First-principles data

Q: What does r2SCAN give for tetragonal InAl₂N₃ in I4̄m2, No. 119?
A: The reciprocal of the direction-averaged inverse hole effective mass is 0.561 mₑ.

Q: What does BLYP give for Mg2SiO4 in Fd-3m (at 5 GPa) (remark: doubtful)?
A: The reciprocal of the direction-averaged inverse hole effective mass is 3.104 mₑ.

Q: What does r2SCAN give for α-Sn in Fd3̄m, No. 227?
A: The mean atomic volume is 35.4 Å³ per atom.
In the lab, it shows a volume of 34.19 Å³/atom (diffraction).

Task: estimate the PBEsol result for c-BP (under biaxial strain of +2.4% in the (001) plane).
Answer: mean atomic volume 12.0 Å³ per atom
When unstrained BP (F-43m) is measured, the volume is 11.68 Å³/atom (diffraction).

Q: What does PBEsol on HSE06 bands + spin-orbit coupling give for antifluorite Li₂Se in Fm3̄m, No. 225 (-0.8% [001] uniaxial strain)?
A: The electron mobility averaged over all directions at 300 K is 122.5 cm2/V·s, the electron mobility along the stress direction at 300 K is 101.7 cm2/V·s, the average electron mobility perpendicular to the stress at 300 K is 132.9 cm2/V·s, the μ_p at 300 K (isotropic average) is 28.33 cm2/V·s, the hole mobility along the stress direction at 300 K is 29.23 cm2/V·s and the average μ_h normal to the stress axis at 300 K is 27.89 cm2/V·s.

Q: What does PBEsol give for 3R-CuAlO₂ (at 6 GPa)?
A: The isotropic shear modulus μ (Hill approximation) is 84.17 GPa, the Young's modulus (Voigt–Reuss–Hill average) is 222.4 GPa, the elastic modulus C11 is 336.7 GPa, the elastic modulus C12 is 92.00 GPa and the elastic modulus C13 is 111.7 GPa.

Q: What does PET-OMAD-S (machine-learned potential) give for trigonal Y₃MgTl₂ in P3̄m1, No. 164?
A: The mean atomic volume is 26.0 Å³ per atom.

Task: estimate the HSE06@PBE result for rhombohedral NaNCO in R3m, No. 160 (under biaxial strain of +1% in the (0001) plane).
Answer: computed smallest direct gap 6.114 eV

Q: What does PBE give for fluorite-type PtSn₂?
A: The DOS near E_F (about ±0.2 eV) is 0.343 states/eV per atom and the mean Fermi velocity ⟨v_F⟩ is 8.903 10⁵ m/s.

Q: What does LDA give for orthorhombic Al₃P₂As in Imm2, No. 44 (remark: without LO-TO splitting)?
A: The maximum zone-center phonon frequency (no LO-TO splitting) is 440 cm⁻¹.

Q: What does r2SCAN give for hexagonal HfTaN₂ in P6̄m2, No. 187 (remark: without LO-TO splitting)?
A: The maximum zone-center phonon frequency (no LO-TO splitting) is 655 cm⁻¹.

Task: estimate the r2SCAN result for tetragonal TiMoC in I4₁md, No. 109.
Answer: K_0 203 GPa

Task: estimate the PBE result for B1 HfN.
Answer: mean atomic volume 11.7 Å³ per atom
Experiment gives it a volume of 11.53 Å³/atom (diffraction).

Task: estimate the PBEsol result for stishovite (SiO₂).
Answer: Debye characteristic temperature from elastic data 1165 K
In experiments on it, the Debye temperature is 1152 K (stishovite, 298 K).

Task: estimate the PBEsol result for tetragonal CuInTe₂ in I4̄2d, No. 122.
Answer: K_0 51 GPa
Experimentally, it has a bulk modulus of 36 GPa.

Task: estimate the rSCAN result for zinc blende BeS in F4̄3m, No. 216 (+1% strain along [110], no Poisson relaxation).
Answer: E_strain 0.775 meV atom⁻¹ and uniaxial tensile stress (negative in compression) 1.964 GPa

Task: estimate the HSE06@PBE result for vacancy-ordered double perovskite Cs₂TeI₆ (under biaxial strain of +2.4% in the (001) plane, other dimensions fixed).
Answer: computed energy band gap 1.85 eV
In the lab, unstrained Cs2TeI6 (Fm-3m) shows an optical gap of 1.59 eV (approximate, UV-visible diffuse reflectance).

Task: estimate the PET-OMat-S+D3(BJ) (machine-learned potential) result for rhombohedral Sr₂PI in R3̄m, No. 166.
Answer: mean atomic volume 33.5 Å³ per atom

Q: What does rigid-ion Morse (force field) give for cubic TiSiO₄ in F4̄3m, No. 216?
A: The K_0 is 109 GPa.

Q: What does PBEsol give for tetragonal HfZrN₂ in P4/nmm, No. 129?
A: The mean atomic volume is 11.6 Å³ per atom.

Q: What does PBEsol give for trigonal CdZn₂Se₂Te in P3m1, No. 156?
A: The mean atomic volume is 26.1 Å³ per atom.

Task: estimate the GW (G0W0 from PBE) result for anatase TiO2 in I41/amd (+2% biaxial strain in the (001) plane, other dimensions held).
Answer: computed energy band gap 3.41 eV
When unstrained TiO2 (anatase, I41/amd) is measured, the band gap is 3.2 eV (bulk value).

Q: What does WC give for tetragonal Au in I4/mmm, No. 139?
A: The ρλ perpendicular to the c-axis is 8.348 10⁻¹⁶ Ω m² and the out-of-plane (c-axis) ρλ product is 8.501 10⁻¹⁶ Ω m².

Q: What does PBEsol give for cubic HgZnAs in F4̄3m, No. 216?
A: The E_f is 0.21 eV per atom.

Task: estimate the r2SCAN result for Li3Bi in Fm-3m (on the lattice of Li3Sb).
Answer: average nearest-neighbor distance ⟨d_NN⟩ 2.828 Å and mean bond length between the Bi site and its 8 nearest neighbours 2.828 Å

Task: estimate the r2SCAN result for hexagonal Li3Sb in P63/mmc.
Answer: mass density 3.006 g/cm^3, average nearest-neighbor distance ⟨d_NN⟩ 2.700 Å, unit cell dimension a 4.676 Å, c 8.320 Å and Li-site bond distance averaged over the first neighbor shell 2.963 Å
In experiments on it, the density is 2.98 g/cm³ (α, X-ray density) and a = 4.701, c = 8.309 Å (α, D0_18).

Q: What does PBEsol give for cubic V₃Ge in Pm3̄n, No. 223 (at the lattice parameters of V₃Sn)?
A: The DOS near E_F (about ±0.2 eV) is 1.520 states/eV per atom.

Q: What does PET-OMAD-S (machine-learned potential) give for cubic SrCd₃O₄ in Pm3̄m, No. 221?
A: The polycrystalline shear wave velocity is 2.769 km/s and the Debye characteristic temperature from elastic data is 383.4 K.

Q: What does GFN1-xTB (tight binding) give for tetragonal Ge₂Si in I4₁/amd, No. 141 (under biaxial strain of +1% in the (001) plane)?
A: The E_strain is 1.575 meV atom⁻¹ and the ⟨σ_∥⟩ (tension positive) is 1.051 GPa.

Task: estimate the SevenNet-0 (machine-learned potential) result for cubic TiCuAl in F4̄3m, No. 216.
Answer: E_f -0.19 eV per atom

Q: What does PET-OMat-S (machine-learned potential) give for rock salt NbC in Fm3̄m, No. 225 (under biaxial strain of -1.6% in the (001) plane)?
A: The E_strain is 12.59 meV atom⁻¹ and the ⟨σ_∥⟩ (tension positive) is -11.59 GPa.

Q: What does HSE06@PBE give for 3C-SiC (under biaxial strain of +4.5% in the (110) plane, other dimensions fixed)?
A: The computed energy band gap is 2.04 eV.
In the lab, unstrained SiC (3C, F-43m) shows a band gap of 2.3 eV (indirect).